Simulation summary

Formula, Symmetry, Case, Method, Remark, Result, measured
trigonal Cr2Se3, "P-31c, #163", "ε_biax = +3% in the (0001) plane, all other strains zero", PBEsol+DMFT, -, maximum long-time d-shell magnetic moment in the paramagnetic phase 3.374 Bohr magnetons; max. instantaneous d moment 3.588 Bohr magnetons, -
cubic PuB12, "Fm-3m, #225", +3% axial strain along [001] at fixed cross-section, r2SCAN, -, net spin moment 0.35 Bohr magnetons per atom, -
tetragonal AgIn3As2S2, "P-4m2, #115", -, r2SCAN, -, enthalpy of formation -0.46 eV per atom, -
rhombohedral Y4HfZr3O14, "R-3m, #166", "(0001) biaxial strain, ε = -3%", PBEsol, -, calculated lowest direct bandgap 2.625 eV, -
rhombohedral CaPdGaGe, "R3m, #160", -, r2SCAN, -, density of states within about 0.2 eV of the Fermi energy 0.412 states/eV per atom; average Fermi velocity 6.383 10⁵ m/s, -
CoTi2S4, C2/m, -, HSE06, -, density of states within about 0.2 eV of the Fermi energy 0.435 states/eV per atom, -
cubic MgAu2Ga, "Fm-3m, #225", "(001) biaxial strain, ε = +0.8%", r2SCAN, -, volume per atom 16.9 A^3/atom, "unstrained MgAu2Ga (P63/mmc): volume 17.91 Å³/atom (297 K, diffraction)"
rhombohedral La2PbI2, "R-3m, #166", "(001) biaxial strain, ε = -0.5%", HSE06+D3, -, volume per atom 40.7 A^3/atom, -
NaLaCu2I6, R-3, -, PBEsol, -, wavenumber of the lowest-lying optical phonon at the Brillouin zone centre (negative if imaginary) 12.37 cm^-1, -
orthorhombic MgHg2Zn3Te6, "Pmm2, #25", at a pressure of 2 GPa, DD-RSH-CAM, -, calculated electronic band gap 1.58 eV, -
tetragonal CoAu2Ni2, "I4mm, #107", -, PET-OMat-S (machine-learned potential), -, volume per atom 13.7 A^3/atom, -
tetragonal Ti6ScInN2, "P4/mmm, #123", -, r2SCAN, "doubtful: the average over energy may be far from the value at the Fermi level itself, and can even change the other way", density of states within about 0.2 eV of the Fermi energy 0.765 states/eV per atom, -
orthorhombic Ti2Cu3Ag3, "Pmm2, #25", "(001) biaxial strain, ε = +1.2%", MACE-MPA-0 (machine-learned potential), -, volume per atom 15.5 A^3/atom, -
monoclinic AuIn, "P21/m, #11", -, WC, -, density of states within about 0.2 eV of the Fermi energy 0.286 states/eV per atom; average Fermi velocity 11.14 10⁵ m/s, -
orthorhombic Cs2ZrI3Cl3, "Fmm2, #42", -, G0W0+BSE, -, binding energy of the lowest zero-momentum exciton 1.256 eV; E_opt (first bright exciton) 3.124 eV; n at 589 nm including e–h interaction 1.865, -
tetragonal InTaNi2, "P4/mmm, #123", -, PET-OMat-S (machine-learned potential), -, volume per atom 15.4 A^3/atom, -
tetragonal YGe2, "I41/amd, #141", -, PET-OMat-S (machine-learned potential), -, enthalpy of formation -0.53 eV per atom, -
hexagonal SrCaPt6Ga4, "P6/mmm, #191", -, PBEsol+SOC, doubtful: it includes the strain energy of another functional's geometry, enthalpy of formation -0.83 eV per atom, -
monoclinic NaMg2AlSeS3, "Cm, #8", -, CAM-B3LYP, -, calculated electronic band gap 6.94 eV, -
Zr2TiS3Se3, R3, -, r2SCAN, doubtful: it includes the strain energy of another functional's geometry, enthalpy of formation -1.58 eV per atom, -
BeCuGaSe3, Cc, -0.5% biaxial strain in the (001) plane, HSE06, -, distance from Be to its farthest first-shell neighbor 2.275 Å; strain component in the direction normal to (001) 0.188 %, -
rhombohedral ScGe3BiTe6, "R3m, #160", at a pressure of 2 GPa, r2SCAN+rVV10, -, length of lattice vector a 4.124 Å; c-axis length 62.93 Å; crystal density 6.650 g/cm³; average nearest-neighbour interatomic distance 2.850 Å; shortest Ge nearest-neighbour distance 2.764 Å; distance from Ge to its farthest first-shell neighbor 2.793 Å, -
tetragonal BiOBr, -, -, r2SCAN+D3(BJ), -, CBM effective mass 0.37 m0, -
tetragonal AgCuBi, "I4/mmm, #139", under uniaxial strain of -1.2% in the [100] direction, SCAN+rVV10, -, calculated electronic band gap 0.00 eV, -